DFT-r2SCAN predicts that VNbC2 (P-6m2) (fixed TaNbC2 cell) has a resistivity times mean free path, ρλ (in the basal plane) of 11.65 10⁻¹⁶ Ω m² and a resistivity times mean free path, ρλ (along c) of 6.601 10⁻¹⁶ Ω m². SOGGA gives Ga4In2N4SbP (Cm) a volume of 15.7 Å³/atom. HISS+SOC gives LaScNi2Sn2 (P-3m1) a density of states within about 0.2 eV of the Fermi level of 0.296 states/eV per atom. r2SCAN+D3(BJ)-ATM gives Ba2C2Te (C2/m) a hole mass (harmonic mean over directions) of 0.741 m_e. HSE06+D3(BJ) gives Hf4VS6Se4 (P3m1) (remark: doubtful: it includes the strain energy of another functional's geometry) a formation energy of -1.56 eV/atom. DFT-r2SCAN predicts that PtNiGeSi (Pmc21) has an electron-phonon coupling constant λ of 0.265 and an electrons' mean free path at 300 K of 10.58 nm. DFT-PBEsol predicts that InBPAs (Pmm2) has a density of states within about 0.2 eV of the Fermi level of 0.105 states/eV per atom, a shear modulus (Hill average) of 41.03 GPa, a Young's modulus (Hill average) of 106.8 GPa, a Poisson's ratio (Hill average) of 0.301, a Vickers hardness (empirical estimate) of 6.195 GPa and a longitudinal speed of sound in a polycrystal of 5.301 km/s. DFT-PBEsol gives Pb3MgSe4 (R-3m) a bulk modulus of 56 GPa. DFT-PBEsol predicts that Fe5Li (P4/mmm) (remark: doubtful) has a formation energy of 0.18 eV/atom. PET-MAD-S 1.6 (machine-learned potential) predicts that LaYCuZn (F-43m) has a volume of 23.4 Å³/atom. BLYP gives Ni2GaSb (P-6m2) a formation energy of -0.21 eV/atom. PET-OMat-S (machine-learned potential) gives CaO2 (C2/c) ((001) in-plane biaxial strain of -1.5%) a volume of 12.5 Å³/atom. TASK gives Rb2SiH6 (Fm-3m) an electron effective mass of 0.47 m_e. DFT-PBEsol predicts that Al4As3Sb (P-4m2) has a lowest optical phonon at the zone centre (negative if imaginary) of 62.06 cm⁻¹. RS-DDH gives CsTlTaSI5 (Imm2) a calculated band gap of 2.49 eV. DFT-HSE06 gives RbK3Ag4Se4 (I4mm) a volume of 27.1 Å³/atom. DFT-HSE06 predicts that Hf2VAu (P4/mmm) has a calculated band gap of 0.00 eV. vdW-DF3-opt1 predicts that pyrite-type SiO2 (P = 1.5 GPa) has a volume of 7.4 Å³/atom. When SiO2 (P3121) at ambient pressure is measured, the volume is 12.56 Å³/atom (diffraction). rSCAN predicts that Nb2TaMo (Fm-3m) has a density of states within about 0.2 eV of the Fermi level of 1.068 states/eV per atom and a mean Fermi velocity of 6.006 10⁵ m/s. Stillinger-Weber (force field) predicts that CdZn2Te3 (P31m) has a shear modulus (Hill average) of 20.99 GPa, a Young's modulus (Hill average) of 55.36 GPa, an elastic constant C11 of 84.85 GPa, an elastic constant C12 of 39.05 GPa, an elastic constant C13 of 33.17 GPa and an elastic constant C33 of 78.24 GPa. HISS predicts that W3MoRu2 (Cmmm) has a volume of 14.9 Å³/atom. DFT (LDA) predicts that GeSi5 (P3m1) has a formation energy of 0.01 eV/atom. DFT-PBEsol predicts that AgCuBi (I4mm) (fixed AgCuIn cell) (remark: doubtful: differences from other cells or methods may come from unequal k-meshes, smearings or other settings; without LO-TO splitting) has a highest zone-center phonon of 178 cm-1. DFT-PBEsol predicts that ZrCuGe (P4/nmm) has a bulk modulus of 149 GPa. SevenNet-l3i5 (machine-learned potential) predicts that YScAu (I4mm) has an elastic constant C44 of 22.11 GPa, a Poisson's ratio (Hill average) of 0.343, a longitudinal speed of sound in a polycrystal of 3.187 km/s, a transverse speed of sound in a polycrystal of 1.559 km/s and an elastic Debye temperature of 180.2 K. DFT-r2SCAN gives CaPbSn2Te4 (P2/m) a lowest optical phonon at the zone centre (negative if imaginary) of 19.70 cm⁻¹, a mean lattice thermal conductivity at 300 K of 0.872 W/(m K) and a mean lattice thermal conductivity at 300 K with a single isotope of each element of 0.875 W/(m K). DFT-r2SCAN predicts that SnGe4 (R3m) (P = 3 GPa) has a density of states within about 0.2 eV of the Fermi level of 0.025 states/eV per atom. DFT-r2SCAN predicts that CrIr3 (Pm-3m) has a volume of 13.8 Å³/atom. DFT-HSE06 gives CaS2 (Immm) (fixed BaS2 cell) a calculated band gap of 1.83 eV. DFT-PBEsol predicts that SrAuSb (P-6m2) (+1.6% strain applied along the [11-20] axis) has a lowest optical phonon at the zone centre (negative if imaginary) of 28.68 cm⁻¹. DFT-HSE06 gives Mg4Se3Te (Cm) (-1% strain applied along the [010] axis) a calculated band gap of 2.85 eV. HSEsol+SOC predicts that AlLaPt (P4/nmm) has a density of states within about 0.2 eV of the Fermi level of 0.501 states/eV per atom.